Computed values

| formula | symmetry | system | theory | average volume per atom [Å³ per atom] | observed |
|---|---|---|---|---|---|
| cubic LAO | Pm-3m | -2% (111) biaxial strain | PET-OMAD-S (machine-learned potential) | 10.6 | unstrained LaAlO3 (Pm-3m): volume 11.08 Å³/atom (diffraction) |
| Ge2SbScSe5 | P3m1 | - | LDA | 22.6 | - |
| Ga4As3P | P-43m | - | PBE | 23.0 | - |
| W2Ti | Fmmm | - | PET-OMat-S (machine-learned potential) | 16.2 | - |
| Ag3Cl5Cu2 | C2/m | -2% (010) biaxial strain | SevenNet-l3i5 (machine-learned potential) | 23.5 | - |
| NiAs-type CuSn | P63/mmc | ε_[0001] = +1.5%, uniaxial | PBE | 19.5 | unstrained CuSn (P63/mmc): volume 19.33 Å³/atom (diffraction) |
| HgPbSe2 | P3m1 | - | MACE-MPA-0 (machine-learned potential) | 36.1 | - |
| NbO5Ta | Pm | - | optB88-vdW | 14.0 | - |
| rutile stannic oxide | - | relaxed from the Pnnm structure | rigid-ion Morse (force field) | 12.0 | volume 11.92 Å³/atom (diffraction) |
| In3O6Sc | R3 | +3% (0001) biaxial strain | PBEsol | 12.9 | - |
| BaLa3SSb3 | P-6m2 | - | PBE | 40.1 | - |
| ordered HfW0.5Mo1.5N3 | P3m1 | - | PET-OMAD-S (machine-learned potential) | 10.4 | - |
| CuOSbSe | R3m | at a pressure of 2 GPa | PBE+D4 | 18.4 | - |
| Hf2N4NbTi | Imma | Imma chemical order, 62% hetero-pairs | r2SCAN | 10.9 | - |
| ordered Hg0.5Cd0.5Se | P3m1 | - | MACE-MPA-0 (machine-learned potential) | 30.7 | - |
| HfTi3Si2Ge2 | Pm | at 3 GPa | MACE-MPA-0 (machine-learned potential) | 15.7 | - |
| lautite (CuAsS) | Pnma | - | WC | 19.3 | volume 19.35 Å³/atom (298 K, diffraction) |
| BaHfO6Ti2 | P4/mmm | - | MACE-MPA-0 (machine-learned potential) | 12.2 | - |
| BC8 carbon | - | -1.2% (110) biaxial strain | PBEsol | 5.4 | unstrained C (Fd-3m): volume 5.67 Å³/atom (313 K, diffraction) |
| AuCu7O4 | P2/m | - | WC | 13.0 | - |
| alpha-cesium lead triiodide | Pm-3m | - | PET-MAD-S 1.6+D3(BJ) (machine-learned potential) | 50.0 | CsPbI3 (Pnma): volume 47.46 Å³/atom (295 K, diffraction) |
| zeta phase FeZn13 | - | +1% (001) biaxial strain | CHGNet 0.3.0 (machine-learned potential) | 14.7 | unstrained FeZn13 (C2/m): volume 14.66 Å³/atom (293 K, diffraction) |
| RuPtGeSi | P21 | +1.5% biaxial strain in the (010) plane | PBE | 14.6 | - |
| ordered InP0.2As0.4Sb0.4 | R3m | -3% (0001) biaxial strain | PET-OMat-S (machine-learned potential) | 30.4 | - |